Task: estimate the DFT-HSE06 result for YCu2BiO2Se2 (Cmm2, No. 35) (P4mm order).
Answer: cell volume per atom 16.8 A^3/atom

Q: What does DFT-PBEsol give for TiNiCo6 (I4/mmm, No. 139)?
A: The cell volume per atom is 10.8 A^3/atom.

Q: What does DFT-PBEsol give for Pb2CdZnSe4 (Pm)?
A: The cell volume per atom is 30.4 A^3/atom.

Q: What does MACE-MPA-0 (machine-learned potential) give for HfZrNi8As4 (Cmmm, No. 65) (+2% biaxial strain in the (100) plane)?
A: The cell volume per atom is 13.8 A^3/atom.

Task: estimate the DFT-r2SCAN result for PtI2Br (C2/c).
Answer: cell volume per atom 33.3 A^3/atom

Q: What does DFT-PBEsol give for NbSn2 (P6422, No. 181)?
A: The cell volume per atom is 20.2 A^3/atom.
Experiment gives NbSn2 (Fddd) a volume of 22.19 Å³/atom (diffraction).

Task: estimate the DFT-PBEsol result for La5Cu4Al (P4/mmm, No. 123).
Answer: cell volume per atom 23.7 A^3/atom

Q: What does DFT-r2SCAN give for Pd4Cd3Ag2 (Immm, No. 71)?
A: The cell volume per atom is 16.9 A^3/atom.

Task: estimate the rMS-RPBEl result for K2Au (P6/mmm, No. 191).
Answer: cell volume per atom 38.1 A^3/atom

Q: What does DFT-r2SCAN give for GdGa2 (P6/mmm) (+3% uniaxial strain along [1-100])?
A: The cell volume per atom is 21.6 A^3/atom.
Experiment gives unstrained GdGa2 (P6/mmm) a volume of 21.30 Å³/atom (diffraction).

Task: estimate the HSE12 result for RhSn2 (Cmce) (-1% uniaxial strain along [100]).
Answer: cell volume per atom 20.0 A^3/atom
Experiment gives unstrained RhSn2 (I4/mcm) a volume of 19.37 Å³/atom (diffraction).

Q: What does DFT-r2SCAN give for Pd3ZnO6 (Cmmm, No. 65) (-1.5% uniaxial strain along [010])?
A: The cell volume per atom is 11.0 A^3/atom.

Task: estimate the DFT-r2SCAN result for Cs2RbInF6 (Fm-3m, No. 225).
Answer: cell volume per atom 21.2 A^3/atom

Q: What does DFT-r2SCAN give for Pt2Al3 (P-3m1, No. 164) (-2% uniaxial strain along [11-20])?
A: The cell volume per atom is 15.8 A^3/atom.

Q: What does r²SCAN+D3(BJ) give for InB7N8 (Imm2, No. 44)?
A: The cell volume per atom is 10.3 A^3/atom.

Task: estimate the PET-OMat-S (machine-learned potential) result for Mg2HgS2Te (I-4m2, No. 119).
Answer: cell volume per atom 27.8 A^3/atom

Task: estimate the DFT (LDA) result for In2AlAs3 (I4/mmm, No. 139).
Answer: cell volume per atom 20.8 A^3/atom

Task: estimate the DFT-r2SCAN result for Ta3Au3Zn3Al2Ga (P-1).
Answer: cell volume per atom 15.9 A^3/atom

Q: What does DFT-PBEsol give for TiZr2C2 (Immm, No. 71) (+2% biaxial strain in the (001) plane)?
A: The cell volume per atom is 14.5 A^3/atom.

Task: estimate the BEEF-vdW result for Sr2AsCl (R-3m, No. 166).
Answer: cell volume per atom 32.6 A^3/atom

Task: estimate the DFT-PBEsol result for strontium tin oxide (SrSnO3) (R-3, No. 148).
Answer: cell volume per atom 14.7 A^3/atom
When SrSnO3 (Pnma) is measured, the volume is 13.07 Å³/atom (diffraction).

Task: estimate the DFT-HSE06 result for PdIrSi2 (P4mm, No. 99).
Answer: cell volume per atom 13.8 A^3/atom

Q: What does DFT-r2SCAN give for SrCaPb2Te4 (P2/m, No. 10)?
A: The cell volume per atom is 35.3 A^3/atom.

Q: What does DFT-PBEsol give for Sr2WTiO6 (C2/m, No. 12)?
A: The cell volume per atom is 12.1 A^3/atom.